| compound | symmetry | case | functional | remark | result | observed |
|---|---|---|---|---|---|---|
| WCl<sub>3</sub>Br | C2/m, No. 12 | - | HSE06+D3(BJ) | doubtful | computed maximum gap around the Fermi energy 1.081 eV | - |
| Sr4ZnIn | P4/mmm | neutral B interstitial, 24-atom cell, from the pure elements | HSE | doubtful: it includes the strain energy of another functional's geometry | defect formation energy 1.63 eV | - |
| Hf<sub>3</sub>Ta<sub>2</sub>S<sub>2</sub>Se<sub>8</sub> | Cm, No. 8 | 2D sheet, 2-layer stack | SG4 | - | density of states within about 0.2 eV of the Fermi energy 0.365 states/eV per atom | - |
| MgZnSiGeP4 | I-4 | - | GGA-PBEsol | - | computed band-gap energy 1.22 eV | - |
| Ta<sub>4</sub>N<sub>5</sub> | - | (100)-oriented film, around 14 angstroms thick, outermost nitrogen swapped out for oxygen | r²SCAN | - | workfunction 3.12 eV | - |
| RbCuCl<sub>3</sub> (rubidium copper trichloride) | C2/c, No. 15 | neutral Li interstitial, 40 atoms per supercell, pure elements as reference | r²SCAN | doubtful: the cell, or its vacuum, may be too small for this result | defect formation energy -2.79 eV | - |
| tetradymite-type Bi<sub>2</sub>Se<sub>2</sub>Te | - | C incorporated on the Se sublattice, 1 out of 14 | r2SCAN+D3(BJ)-ATM | doubtful: it includes the strain energy of another functional's geometry | substitution energy E<sub>sub</sub> 5.57 eV | - |
| ordered Sc<sub>0.5</sub>In<sub>0.375</sub>Al<sub>0.125</sub>N | Pm, No. 6 | neutral N self-interstitial, 32 atoms per supercell, pure elements as reference | MACE-MPA-0 (machine-learned potential) | - | defect formation energy 2.57 eV | - |
| Zr<sub>8</sub>Ga<sub>3</sub>Co | P422, No. 89 | - | MACE-MPA-0 (machine-learned potential) | - | arithmetic mean of the Voigt and Reuss shear moduli 30.24 GPa; Hill Young's modulus E<sub>H</sub> 81.98 GPa; maximum zone-centre vibrational frequency of the computational cell 169.2 cm⁻¹; alloy formation enthalpy from the I4/mcm parent compounds Zr<sub>2</sub>Co and Zr<sub>2</sub>Ga 22.45 meV per atom; Poisson's ratio (Voigt–Reuss–Hill average) 0.355; longitudinal wave speed c<sub>L</sub> in a polycrystal 4.412 km s⁻¹ | - |
| MgCdTi2N4 | Pc | - | PET-OMat-S+D3(BJ) (machine-learned potential) | - | E<sub>form</sub> -1.07 eV/atom | - |
| SnSeTe(1 1 0) | C2/m, No. 12 | 7.6 Å slab | r²SCAN | doubtful: it includes the strain energy of another functional's geometry | surface energy σ 0.27 J m⁻² | - |
| ErAgTe<sub>2</sub>(1 0 0) | P-42<sub>1</sub>m, No. 113 | 3.5 Å slab | GGA-PBEsol | doubtful | density of states within about 0.2 eV of the Fermi energy 1.764 states/eV per atom | - |
| RhAl6Ge2 | P-62m | (10-10) surface, 5.8 Å film | PBEsol+DMFT | - | computed band-gap energy 0.00 eV | - |
| ScOCl (scandium oxide chloride) | - | Br incorporated on the Cl sublattice in a sheet, 1 out of 8 | mTASK | - | EA 3.05 eV | - |
| LaYMg<sub>2</sub>Cd<sub>4</sub> | P4/mmm, No. 123 | - | r²SCAN | - | volumetric mass density 6.204 g/cc; mean nearest-neighbour (NN) spacing 3.134 Å; lattice parameter along the a axis 5.150 Å; lattice parameter c 7.328 Å; mean interatomic distance between cadmium and its 8 nearest neighbouring atoms 3.161 Å; mean interatomic distance between magnesium and its 8 nearest neighbouring atoms 3.161 Å | - |
| SnIn2GeP4 | Fmm2 | neutral Ge vacancy, 32-atom cell, from the pure elements | r²SCAN | doubtful | defect formation energy 0.87 eV | - |
| delafossite ScAgO2 | R-3m | - | HSEsol | - | computed maximum gap around the Fermi energy 3.578 eV; computed occupied-unoccupied gap 3.578 eV | optical gap = 3.8 eV (powder, diffuse reflectance) |
| Ta<sub>2</sub>NbSi<sub>2</sub> | P4/mbm, No. 127 | - | PET-OMAD-S (machine-learned potential) | - | C<sub>44</sub> 120.3 GPa; Poisson's ratio (Voigt–Reuss–Hill average) 0.264; longitudinal wave speed c<sub>L</sub> in a polycrystal 5.546 km s⁻¹; aggregate shear-wave velocity V<sub>S</sub> 3.140 km s⁻¹; θ<sub>D</sub> from elastic constants 416.9 K | - |
| MoFeRhNi | I-4m2, No. 119 | - | r²SCAN | doubtful: it includes the strain energy of another functional's geometry | E<sub>form</sub> -0.06 eV/atom | - |
| YAgPd<sub>6</sub>O<sub>8</sub> | Pm-3, No. 200 | F incorporated on the O sublattice, 1 out of 16 | MS0 | doubtful: it includes the strain energy of another functional's geometry | substitution energy E<sub>sub</sub> 0.43 eV | - |
| Cs<sub>5</sub>AuAs<sub>2</sub>(11-20) | R-3m, No. 166 | 15.3 Å slab | HSE12 | - | computed E<sub>g</sub>^dir 0.736 eV | - |
| 2H-copper aluminum dioxide | P6<sub>3</sub>/mmc, No. 194 | Li incorporated on the Cu sublattice, 1 out of 8 | GGA-PBEsol | - | substitution energy E<sub>sub</sub> -1.87 eV | - |
| ordered Cd<sub>0.2</sub>Hg<sub>0.8</sub>S<sub>0.2</sub>Se<sub>0.8</sub>(0 1 0) | Imm2, No. 44 | 4.3 Å slab | DFT-LDA | - | ionisation energy 5.59 eV | - |
| ScNi<sub>2</sub>Zn | P4/mmm, No. 123 | - | HSE12 | - | density of states within about 0.4 eV of the Fermi energy 0.223 states/eV per atom | - |
| Pb<sub>3</sub>SnSe<sub>2</sub>Te<sub>2</sub> | Cm, No. 8 | - | TM | doubtful | m<sub>e</sub>* 0.20 mₑ | - |
| Be<sub>2</sub>Hf(11-20) | P6/mmm, No. 191 | 5.7 Å slab | HSE | - | density of states within about 0.2 eV of the Fermi energy 0.475 states/eV per atom | - |
| O1-nickel(IV) oxide | - | Br incorporated on the O sublattice, 8.33% Br-doped | PBEsol+SOC | - | total spin moment m<sub>s</sub> of the cell 0.993 μB; largest on-site spin moment 0.191 μB; maximum absolute site-resolved orbital moment m<sub>orb</sub> 0.006 μB | - |
| La5Si3O | Fmmm | neutral La vacancy (17-fold site), 36-atom cell | N12 | - | density of states within about 0.4 eV of the Fermi energy 0.781 states/eV per atom | - |
| WCuAl(0001) | P3<sub>1</sub>12, No. 151 | 10.6 Å slab | r2SCAN+SOC | - | surface energy σ 1.80 J m⁻² | - |
| CaZnSbH | R-3m | - | optB88-vdW | - | computed E<sub>g</sub>^dir 1.455 eV | - |
| Ga<sub>4</sub>AlN<sub>2</sub>As<sub>3</sub> | R3m, No. 160 | neutral As-site vacancy (site 2 of 3), 30 atoms per supercell, pure elements as reference | r2SCAN+D3(BJ) | - | defect formation energy 2.10 eV | - |
| Sc2HfIn3 | P4/mmm | (101) surface, 9.2 Å film | HSE | - | computed band-gap energy 0.00 eV | - |